First-principles data

tetragonal Cs2IBr [P4/mmm]
functional: DFT (PBEsol)
formation energy from the elements: -1.8 eV per atom

tetragonal manganese(II) tantalate [P42/mnm]
functional: DFT (r2SCAN)
remark: doubtful: it includes the strain energy of another functional's geometry
formation energy from the elements: -2.9 eV per atom

GeTiCSn [Pmm2]
functional: MACE-MPA-0 (machine-learned potential)
remark: doubtful: it relaxed to a cell whose proportions differ from the given one's by over 8%
formation energy from the elements: 0.2 eV per atom

trigonal Ga2PAs [P3m1], P3m1-type order, 33% pairs of dissimilar atoms
functional: DFT-LDA
formation energy from the elements: -0.4 eV per atom

rhombohedral Cu3AgO2 [R-3m]
functional: DFT (PBEsol)
remark: doubtful
formation energy from the elements: -0.4 eV per atom

tetragonal ZnCd3S2Se2 [I4/mmm]
functional: PET-OMAD-S (machine-learned potential)
formation energy from the elements: -0.5 eV per atom

tetragonal Mo2HfSi2 [I4/mmm]
functional: PET-OMat-S (machine-learned potential)
formation energy from the elements: -0.3 eV per atom

orthorhombic MoWC2 [Pmm2]
functional: DFT (PBEsol)
formation energy from the elements: -0.2 eV per atom

SnZnS2, free-standing 2D crystal
functional: PBE+SOC
remark: doubtful: it includes the strain energy of another functional's geometry
formation energy from the elements: -0.5 eV per atom

orthorhombic WMo2NbS8 [Imm2]
functional: MACE-MPA-0 (machine-learned potential)
remark: doubtful: it includes the strain energy of another functional's geometry
formation energy from the elements: -0.9 eV per atom

hexagonal Ni2Pd2GeSi [P-6m2]
functional: DFT (r2SCAN)
formation energy from the elements: -0.3 eV per atom

trigonal TaTiHfN3 [P3m1]
functional: PET-MAD-S 1.6 (machine-learned potential)
formation energy from the elements: -1.6 eV per atom

orthorhombic Sc3In2N5 [Immm]
functional: DFT (PBEsol)
formation energy from the elements: -1.2 eV per atom

hexagonal Al5Mo [P6322]
functional: AM05
formation energy from the elements: -0.2 eV per atom

monoclinic HfZrSi4 [C2/m]
functional: DFT (r2SCAN)
formation energy from the elements: -0.6 eV per atom

cubic ZrSeS [P213]
functional: SevenNet-l3i5 (machine-learned potential)
formation energy from the elements: -1.2 eV per atom

rhombohedral AlGaIn2S6 [R3]
functional: MACE-MPA-0 (machine-learned potential)
formation energy from the elements: -0.6 eV per atom

tetragonal magnesium metaniobate [P42/mnm]
functional: DFT (PBEsol)
formation energy from the elements: -2.8 eV per atom
observed: MgNb2O6 (Pbcn): formation enthalpy -2576 kJ/mol (powder, DSC heat of reaction of MgO with Nb2O5)

monoclinic Al9Pt2 [P21/c]
functional: DFT (PBEsol)
formation energy from the elements: -0.5 eV per atom

cubic Re2CsO6 [Fd-3m]
functional: TPSS
remark: doubtful: it includes the strain energy of another functional's geometry
formation energy from the elements: -1.6 eV per atom

trigonal Bi2SbTe3 [P3m1]
functional: optB86b-vdW
remark: doubtful: it includes the strain energy of another functional's geometry
formation energy from the elements: -0.1 eV per atom

TiTaAl2 [Pmmm]
functional: DFT (PBE)
formation energy from the elements: -0.3 eV per atom

tetragonal AlScLa2O6 [I4/m]
functional: DFT (r2SCAN)
formation energy from the elements: -3.8 eV per atom

orthorhombic Sn2NF4Cl [Pmmm]
functional: DFT (PBEsol)
formation energy from the elements: -1.2 eV per atom